First-principles data

crystal	symmetry	case	functional	remark	result	lab value
β-CuCl	-	+1% biaxial strain in the (0001) plane	DFT (PBE)	-	energy relative to the unstrained cell 0.594 meV/atom; mean in-plane stress, positive in tension 0.637 GPa	-
Au1 Co1 Se2	R3m, #160	-	SCAN	-	calculated band gap 0.00 eV	-
Hf1 N1	P6₃/mmc, #194	-	AM05	-	formation energy -1.81 eV/atom	Hf1 N1 (B1, Fm-3m): formation enthalpy = -88.2 kcal/mol (298 K)
alpha-Ge₃N₄	-	+0.5% biaxial strain in the (0001) plane	DFT (LDA)	-	lowest optical phonon at the zone centre (negative if imaginary) 113.8 cm⁻¹; mean electronic relative permittivity 5.075	-
Au1 Ce1 Sn1	P6₃mc, #186	-	DFT (PBEsol)	-	magnetic moment 0.33 μB/atom	-
CdS	P63mc	on the lattice of CdSe	DFT (PBEsol)	without LO-TO splitting	highest zone-center phonon 246 cm-1	CdS (F-43m): highest zone-centre phonon = 246 cm⁻¹ (film, 4.1 nm, 100 K, in situ resonant Raman)
ordered Zr₀.₂₅Ti₀.₇₅O₂	Cmmm, #65	-2.4% biaxial strain in the (010) plane, other dimensions held	vdW-DF	doubtful	electron effective mass 0.98 m_e	-
Au1 In3 Pd4	P6̄m2, #187	-	DFT (r2SCAN)	doubtful	density of states within about 0.2 eV of the Fermi level 0.551 states/eV per atom	-
Cr1 Nb1 Si1	P3m1, #156	-	DFT (PBEsol)	-	formation energy 0.17 eV/atom	-
C1 Hf1 Si1 Sn1	P3m1, #156	-	PET-MAD-S 1.6 (machine-learned potential)	-	lowest optical phonon at the zone centre (negative if imaginary) -88.63 cm⁻¹	-
CsK3Cl4	Pm-3m	-0.8% biaxial strain in the (001) plane	DFT (PBE)	-	density 2.279 g/cm³; mean distance to the nearest neighbour 3.281 Å; shortest distance from Cl to its first shell of neighbours 3.281 Å; longest distance from Cl to its first shell of neighbours 3.317 Å; strain normal to the (001) plane 0.286 %	-
Au1 Ca6 In1	C2/m, #12	-	PET-OMAD-S (machine-learned potential)	-	shear modulus (Hill average) 13.00 GPa; Young's modulus (Hill average) 32.96 GPa	-
L12 AgAu₃	Pm3̄m, #221	-	PET-OMat-S (machine-learned potential)	-	volume 17.9 Å³/atom	-
Al1 Ru2 Ta1	P4/mmm, #123	+5.4% shear strain between [100] and [001]	DFT (PBE)	-	mean distance to the nearest neighbour 2.622 Å; shortest distance from Ta to its first shell of neighbours 2.652 Å; longest distance from Ta to its first shell of neighbours 2.742 Å	-
CoBC	P-6m2	at 3 GPa	WC	-	density of states within about 0.2 eV of the Fermi level 1.015 states/eV per atom; mean Fermi velocity 1.948 10⁵ m/s; spin polarisation near the Fermi level -85.68 %; largest spin moment on one atom 1.529 μB	-
CaF2-type NiSi₂	-	-1.5% uniaxial strain along [001]	DFT (r2SCAN)	-	density of states within about 0.2 eV of the Fermi level 0.272 states/eV per atom; mean Fermi velocity 6.601 10⁵ m/s	-
PdFeCo3Ni3	P4mm	-	PET-OMat-S (machine-learned potential)	-	lowest optical phonon at the zone centre (negative if imaginary) 123.2 cm⁻¹	-
Fe1 Li1 S2	P3̄m1, #164	-	DFT (LDA)	-	density of states within about 0.2 eV of the Fermi level 0.888 states/eV per atom; mean Fermi velocity 1.419 10⁵ m/s; spin polarisation near the Fermi level -78.00 %; largest spin moment on one atom 0.853 μB	-
Sn	Ia-3	-	SevenNet-0 (machine-learned potential)	-	volume 33.2 Å³/atom	Sn (I41/amd): volume = 27.06 Å³/atom (298 K, diffraction)
Pd4 Se5 Sn1 Te5	P3m1, #156	-2.25% uniaxial strain along [1-100]	DFT (LDA)	-	density of states within about 0.4 eV of the Fermi level 0.494 states/eV per atom	-
Co2 Ge4 Ni1 Pd1	Pm, #6	+1% uniaxial strain along [010]	DFT (PBEsol)	-	lattice constant a 5.300 Å; lattice constant b 3.437 Å; lattice constant c 5.982 Å; density 8.740 g/cm³; mean distance to the nearest neighbour 2.347 Å; shortest distance from Ni to its first shell of neighbours 2.360 Å	-
HfSi5N8	R-3m	-	GFN1-xTB (tight binding)	-	hole mass (harmonic mean over directions) 1.017 m_e; shear modulus (Hill average) 153.5 GPa; Young's modulus (Hill average) 374.6 GPa; elastic constant C11 435.4 GPa; elastic constant C12 94.66 GPa	-
As2 Te1	Cmce, #64	at 6 GPa	DFT (PBEsol)	doubtful: the average over energy may be far from the value at the Fermi level itself, and can even change the other way	density of states within about 0.4 eV of the Fermi level 0.382 states/eV per atom	-
3C-SiC	F4̄3m, #216	+4.5% biaxial strain in the (001) plane	DFT (LDA)	-	calculated smallest direct gap 4.365 eV	unstrained SiC (3C, F-43m): smallest direct gap = 6.0 eV (298 K)
C1 N1 Ta1 W1	Pm, #6	+4.5% biaxial strain in the (001) plane, other dimensions held	DFT (r2SCAN)	-	mean distance to the nearest neighbour 2.237 Å; shortest distance from W to its first shell of neighbours 2.189 Å; longest distance from W to its first shell of neighbours 2.340 Å	-
C2 Ga1 V1	P6₃mc, #186	-	DFT (PBE)	without LO-TO splitting	highest zone-center phonon 856 cm-1	-
rhombohedral KNbO3	R3m	started as R3m	DFT (PBE)	-	volume 13.4 Å³/atom	KNbO3 (P4mm): volume = 12.98 Å³/atom (diffraction)
S5 Ta1 V1	C2/m, #12	-	PET-MAD-S 1.6 (machine-learned potential)	without LO-TO splitting	highest zone-center phonon 508 cm-1	-
D022 ZrAl₃	I4/mmm, #139	-	DFT (LDA)	-	density of states within about 0.2 eV of the Fermi level 0.335 states/eV per atom; mean Fermi velocity 5.980 10⁵ m/s	-
Mg5Zn3Se8	R3m	-	MACE-MPA-0+D3(BJ) (machine-learned potential)	-	lowest optical phonon at the zone centre (negative if imaginary) 35.82 cm⁻¹	-
NiAs-type RhBi	P63/mmc	-	DFT (LDA)	-	density of states within about 0.2 eV of the Fermi level 0.588 states/eV per atom; mean Fermi velocity 6.444 10⁵ m/s	-
BC8 Si	-	-2% biaxial strain in the (001) plane	EDIP (force field)	-	energy relative to the unstrained cell 2.992 meV/atom; mean in-plane stress, positive in tension -1.357 GPa	-